## PbBiO2Cl (Cmcm)
PBE results
theoretical minimum direct band gap: 2.17 eV
observed: optical gap 2.45 eV (at an unstated temperature, by diffuse reflectance, on a powder)

## Cs2Hg6S7 (P42nm)
HSEsol results
theoretical minimum direct band gap: 1.17 eV
theoretical band gap in the presence of spin-orbit coupling: 1.16 eV
volumetric mass density: 6.66 g/cm³
energy above the convex hull of competing phases: 59 meV per atom
observed: band gap 1.63 eV (single crystal, direct, undoped), band gap 1.61 eV, density 6.94 g/cm³ (tetragonal, calculated from X-ray cell)

## sodium calcium yttrium fluoride (NaCaYF6) (P312, no. 149)
HSE06 results
theoretical minimum direct band gap: 9.16 eV

## rubidium osmium tantalum oxide (Rb2OsTaO6) (Fm-3m, no. 225)
r2SCAN results
theoretical minimum direct band gap: 0.76 eV

## barium magnesium antimonide (BaMg2Sb2) (I4/mmm, no. 139)
HSEsol results
theoretical minimum direct band gap: 1.06 eV
theoretical band gap in the presence of spin-orbit coupling: 0.68 eV
volumetric mass density: 4.77 g/cm³
energy above the convex hull of competing phases: 40 meV per atom
observed: BaMg2Sb2 (Al2CaSi2 type, P-3m1): density 4.47 g/cm³ (X-ray density)

## chromium molybdenum chloride (CrMoCl6) (R3, no. 146)
r²SCAN+rVV10 results
theoretical minimum direct band gap: 1.54 eV

## RbVMoCl6 (P-6c2)
r²SCAN+U+rVV10 results
theoretical minimum direct band gap: 2.93 eV

## thallium gold selenide (Tl3AuSe2) (R-3c, no. 167)
r²SCAN+rVV10 results
theoretical minimum direct band gap: 0.91 eV

## ZrAs2O6F2 (P-3)
r2SCAN results
theoretical minimum direct band gap: 5.28 eV

## AgBiP2Se6 (R3)
HSE06 results
theoretical minimum direct band gap: 2.29 eV
observed: AgBiP2Se6 (R-3): smallest direct gap 1.67 eV (at 20 K, by thermoreflectance, on a thin flake)

## Na4OCl2 (I4/mmm, no. 139)
r²SCAN+rVV10 results
theoretical minimum direct band gap: 2.61 eV

## β-NaFeO2-type magnesium silicon nitride
HSE06 results
theoretical minimum direct band gap: 5.98 eV
observed: MgSiN2 (Pna21): smallest direct gap 6.35 eV (film, optical transmittance)

## cesium cobalt sulfide (Cs2CoS2) (Ibam, no. 72)
PBE results
theoretical minimum direct band gap: 0.59 eV

## KH4F5 (C2/m)
HSE06 results
theoretical minimum direct band gap: 9.44 eV

## barium nickel sulfide (BaNiS2) (Cmcm, no. 63)
HSE06 results
theoretical minimum direct band gap: 1.61 eV

## BeH(BH4) (I2_12_12_1, no. 24)
r2SCAN results
theoretical minimum direct band gap: 6.31 eV

## SrCoOSe (P6_3mc, no. 186)
HSE06 results
theoretical minimum direct band gap: 3.46 eV

## calcium lead oxide (Ca4PbO5) (R-3m, no. 166), no spin
r²SCAN+rVV10 results
theoretical minimum direct band gap: 2.55 eV

## AuAsTe (Pca21)
HSE06 results
theoretical minimum direct band gap: 0.75 eV

## lutetium(III) telluride (R-3c, no. 167)
HSE06 results
theoretical minimum direct band gap: 2.00 eV

## rubidium copper oxide (RbCu3O2) (C2/c, no. 15)
HSE06 results
theoretical minimum direct band gap: 2.77 eV

## potassium copper arsenide (K3Cu3As2) (R-3m, no. 166)
HSE06 results
theoretical minimum direct band gap: 2.06 eV

## Cu2SnTe3 (Cc)
HSE06 results
theoretical minimum direct band gap: 0.44 eV
volumetric mass density: 5.99 g/cm³
observed: Cu2SnTe3 (tetragonal): density 6.21 g/cm³

## lithium technetium iodide (Li2TcI6) (C2/m, no. 12)
optB88-vdW results
theoretical minimum direct band gap: 0.58 eV